Calculations on NbYMg4O8 (No. 82) with LDA (remark: doubtful: it includes the strain energy of another functional's geometry) yield a ΔHf of -2.98 eV per atom.
With PET-OMat-S (machine-learned potential), we obtain for zinc-blende AlP (-2% (110) biaxial strain) a strain energy of 8.848 meV atom⁻¹ and an average in-plane stress (tensile positive) of -3.438 GPa.
Calculations on In5PAs4 (R3m) with SevenNet-0+D3(BJ) (machine-learned potential) yield a ΔHf of -0.17 eV per atom.
With LDA, we obtain for TiW2ZrSi4 (No. 25) (+1% biaxial strain parallel to (100), zero out-of-plane strain) an electronic density of states near the Fermi level (within about 0.2 eV) of 0.428 states/eV per atom, a strain energy of 4.087 meV atom⁻¹ and an average in-plane stress (tensile positive) of 4.356 GPa.
With PW91, we obtain for SnSiO4 (No. 65) (at 6 GPa) an average electron effective mass of 0.28 mₑ.
Calculations on cubic perovskite TiMgO3 with PBE+U (remark: doubtful) yield a directional harmonic mean hole mass ⟨1/mh*⟩⁻¹ of 1.409 mₑ.
With PBE0@PBE, we obtain for ZnMg3O4 (No. 12) a calculated Eg (direct) of 6.241 eV.
Calculations on beta-Sn3N4 (No. 176) with PBEsol yield an isotropic shear modulus μ (Hill approximation) of 31.36 GPa, a Young's modulus (Voigt–Reuss–Hill average) of 86.23 GPa, a total-energy difference E − E_P31c of -3.47 meV atom⁻¹, a Poisson's ratio νH in the Hill approximation of 0.375, a HV (empirical estimate) of 4.735 GPa and a polycrystalline P-wave velocity of 5.156 km/s. Experimentally, Sn3N4 (Fd-3m) has a nanoindentation hardness of 13 GPa (polycrystal, load 0.003 N, nanoindentation). Experimentally, Sn3N4 (γ, spinel, Fd-3m) has a shear modulus of 64 GPa (nanoindentation).
With PBE+U, we obtain for CaMgCr4O8 (Pmmn) a mean atomic volume of 11.7 Å3/atom.
Calculations on t-HfO2 (+2% biaxial strain parallel to (110), zero out-of-plane strain) with HSE06@PBE yield a calculated E_gap of 6.47 eV. As measured, HfO2 (phase not stated) has a band gap of 6.0 eV (gate dielectric).
With MACE-MPA-0 (machine-learned potential), we obtain for ZnNa2 (No. 140) (remark: doubtful: it relaxed to a cell whose proportions differ from the given one's by over 8%) a lowest zone-centre optic mode frequency (negative when imaginary) of 64.21 cm^-1.
With revPBE+D3(BJ), we obtain for As8Se9 (R-3m) (on the lattice of As8Te9) (remark: doubtful) an electronic density of states near the Fermi level (within about 0.4 eV) of 0.133 states/eV per atom.